{"formula": "VSnPtSe6", "sg": "P3m1", "case": "-1% biaxial strain in the (0001) plane", "xc": "rev-vdW-DF2", "average volume per atom [Å3/atom]": 22.3}
{"formula": "SiGe", "sg": "Imm2", "case": "-1.5% biaxial strain in the (100) plane", "xc": "GFN1-xTB (tight binding)", "average volume per atom [Å3/atom]": 22.7}
{"formula": "Ga2Al2N3As", "sg": "P3m1, #156", "case": "-2% uniaxial strain along [11-20]", "xc": "DFT (PBE)", "average volume per atom [Å3/atom]": 13.5}
{"formula": "zabuyelite (dilithium carbonate)", "case": "-2.25% biaxial strain in the (100) plane", "xc": "PBE+D4", "average volume per atom [Å3/atom]": 9.7, "measured": "unstrained Li2CO3 (C2/c): volume = 9.74 Å³/atom (diffraction)"}
{"formula": "Al2B3N3P2", "sg": "Cm, #8", "case": "at 20 GPa", "xc": "r2SCAN meta-GGA", "average volume per atom [Å3/atom]": 9.3}
{"formula": "TiWRu2", "sg": "P4/mmm, #123", "case": "+3% biaxial strain in the (001) plane", "xc": "DFT (PBEsol)", "average volume per atom [Å3/atom]": 14.7}
{"formula": "SrCaPCl", "sg": "P4/mmm", "xc": "PET-MAD-S 1.6 (machine-learned potential)", "average volume per atom [Å3/atom]": 27.2}
{"formula": "Hg6S3Se2Te", "sg": "Cm, #8", "xc": "PET-OMAD-S (machine-learned potential)", "average volume per atom [Å3/atom]": 27.9}
{"formula": "Ta3NiAl2B", "sg": "Fd-3m, #227", "xc": "DFT (PBE)", "average volume per atom [Å3/atom]": 14.4}
{"formula": "SrFeSO2", "sg": "P4/mmm, #123", "xc": "DFT (PBE)", "average volume per atom [Å3/atom]": 14.7}
{"formula": "triiron boride", "sg": "Cmcm, #63", "xc": "DFT (PBEsol)", "average volume per atom [Å3/atom]": 9.3}
{"formula": "perite PbBiO2Cl", "xc": "BLYP", "average volume per atom [Å3/atom]": 21.9, "measured": "volume = 19.49 Å³/atom (diffraction)"}